With GFN1-xTB (tight binding), we obtain for In3P2As in Cm an isotropic shear modulus μ (Hill approximation) of 21.21 GPa and an isotropic Young's modulus in the Voigt–Reuss–Hill (VRH) scheme of 57.14 GPa. With MACE-MPA-0+D3(BJ) (machine-learned potential), we obtain for rutile HfO2 in #136 an isotropic shear modulus μ (Hill approximation) of 103.6 GPa, an isotropic Young's modulus in the Voigt–Reuss–Hill (VRH) scheme of 268.3 GPa, an energy difference ΔE with respect to the fluorite structure of -17.21 meV/atom and a Poisson's ratio ν_H in the Hill approximation of 0.295. Experimentally, HfO2 (P21/c) has a shear modulus of 109.2 GPa (powder, sonic resonance at room temperature). Experimentally, HfO2 (monoclinic, P21/c) has a Young's modulus of 240 GPa (298 K). Experimentally, HfO2 (phase not stated) has a Poisson's ratio of 0.25 (bulk value). With SevenNet-l3i5 (machine-learned potential), we obtain for MnCoB2 in Pmn21 an isotropic shear modulus μ (Hill approximation) of 103.6 GPa and an isotropic Young's modulus in the Voigt–Reuss–Hill (VRH) scheme of 275.6 GPa. Calculations on NaInRe2O8 in #82 with GGA-PBEsol yield an isotropic shear modulus μ (Hill approximation) of 5.47 GPa, an isotropic Young's modulus in the Voigt–Reuss–Hill (VRH) scheme of 15.18 GPa, a C11 of 35.23 GPa, a C12 of 15.29 GPa and a C13 of 16.35 GPa. Calculations on Cd3S2Se in #164 with MACE-MPA-0 (machine-learned potential) yield an isotropic shear modulus μ (Hill approximation) of 28.50 GPa, an isotropic Young's modulus in the Voigt–Reuss–Hill (VRH) scheme of 74.67 GPa, a C11 of 101.8 GPa, a C12 of 46.28 GPa, a C13 of 47.63 GPa and a C33 of 103.1 GPa. With MACE-MPA-0 (machine-learned potential), we obtain for ordered Sn0.2Ge0.8S in #8 an isotropic shear modulus μ (Hill approximation) of 15.50 GPa, an isotropic Young's modulus in the Voigt–Reuss–Hill (VRH) scheme of 41.00 GPa, a Poisson's ratio ν_H in the Hill approximation of 0.322, a v_L (polycrystal) of 3.721 km/s, a transverse sound velocity v_t of the polycrystalline aggregate of 1.906 km/s and a Debye temperature from elastic constants of 226.3 K. Calculations on RuCuGa4 in Pmmm with MACE-MPA-0 (machine-learned potential) yield an isotropic shear modulus μ (Hill approximation) of 39.51 GPa and an isotropic Young's modulus in the Voigt–Reuss–Hill (VRH) scheme of 103.7 GPa. With PET-OMAD-S (machine-learned potential), we obtain for Cu2ZnPbS4 in Pmn21 an isotropic shear modulus μ (Hill approximation) of 22.27 GPa, an isotropic Young's modulus in the Voigt–Reuss–Hill (VRH) scheme of 60.25 GPa, a ΔE relative to I-4 of 7.35 meV/atom, a Poisson's ratio ν_H in the Hill approximation of 0.353, a v_L (polycrystal) of 4.242 km/s and a transverse sound velocity v_t of the polycrystalline aggregate of 2.023 km/s.